## Zr3TiSb4 (P-6m2), P-6m2 order with 50% unlike pairs
HSE06 results
near-Fermi-level density of states (DOS, window half-width ≈ 0.4 eV): 0.426 states/eV per atom

## V3S2Te4 (P3m1), ferromagnetic order
rev-vdW-DF2 results
near-Fermi-level density of states (DOS, window half-width ≈ 0.4 eV): 0.804 states/eV per atom
degree of spin polarisation around EF: -8.72 %
largest single-site spin moment (m_max): 0.704 μB

## In3TiCu2O6 (C2/m)
EV93 results
near-Fermi-level density of states (DOS, window half-width ≈ 0.4 eV): 0.209 states/eV per atom

## Cs4Cu4Tl4BiSb3 (R3m)
PBEsol results
near-Fermi-level density of states (DOS, window half-width ≈ 0.4 eV): 0.287 states/eV per atom

## Fe6CoNi5 (P2/m)
LDA results
near-Fermi-level density of states (DOS, window half-width ≈ 0.4 eV): 1.027 states/eV per atom
degree of spin polarisation around EF: -15.12 %
largest single-site spin moment (m_max): 2.473 μB

## MoAsP (Pca2_1)
HSE06 results
near-Fermi-level density of states (DOS, window half-width ≈ 0.4 eV): 0.134 states/eV per atom

## Mn2Pd3Ag4Au2 (C2/m), nonmagnetic calculation
HSE06 results
remark: doubtful: it relaxed to a cell whose proportions differ from the given one's by over 8%
near-Fermi-level density of states (DOS, window half-width ≈ 0.4 eV): 0.297 states/eV per atom
energy difference ΔE with respect to the ferromagnetically initialised state: 4512 meV per Mn atom

## VZnHgGa (Pmma)
PBEsol results
near-Fermi-level density of states (DOS, window half-width ≈ 0.4 eV): 0.613 states/eV per atom
relative energy E_rel (reference: Pmmm ordering): 8.385 meV atom⁻¹

## Pb5Se6 (R-3m)
r2SCAN+rVV10 results
near-Fermi-level density of states (DOS, window half-width ≈ 0.4 eV): 0.465 states/eV per atom

## InMn4NiSe8 (F-43m)
PBEsol results
near-Fermi-level density of states (DOS, window half-width ≈ 0.4 eV): 0.680 states/eV per atom
degree of spin polarisation around EF: 2.84 %
Hill shear modulus: 21.00 GPa
E_VRH: 55.42 GPa
C11: 69.56 GPa
C12: 41.95 GPa

## VAu4 (C2/m), (100) in-plane biaxial strain of +2%
PBEsol results
near-Fermi-level density of states (DOS, window half-width ≈ 0.4 eV): 0.774 states/eV per atom
largest single-site spin moment (m_max): 2.064 μB
ΔE vs. the undeformed cell: 6.542 meV atom⁻¹
average in-plane stress (σxx + σyy)/2 (tensile > 0): 2.998 GPa
measured: unstrained VAu4 (I4/m): ordered moment 1 μB (for V, pulsed-field magnetization)

## CoSeS (Pmn2_1), ferromagnetic order
r2SCAN results
near-Fermi-level density of states (DOS, window half-width ≈ 0.4 eV): 0.356 states/eV per atom
degree of spin polarisation around EF: 74.93 %
largest single-site spin moment (m_max): 0.998 μB

## Ti5Co6Cu (Immm)
rMS-RPBEl results
near-Fermi-level density of states (DOS, window half-width ≈ 0.4 eV): 0.861 states/eV per atom

## La4AgZn2Al (C2/m), R-3m configuration
HSE12s results
near-Fermi-level density of states (DOS, window half-width ≈ 0.4 eV): 0.778 states/eV per atom

## Pt2Nb2MoWS12 (C2)
LDA results
near-Fermi-level density of states (DOS, window half-width ≈ 0.4 eV): 0.501 states/eV per atom

## TiHf2NbO8 (Cm), +2.4% [001] uniaxial strain
PBEsol results
remark: doubtful: the average over energy may be far from the value at the Fermi level itself, and can even change the other way
near-Fermi-level density of states (DOS, window half-width ≈ 0.4 eV): 0.533 states/eV per atom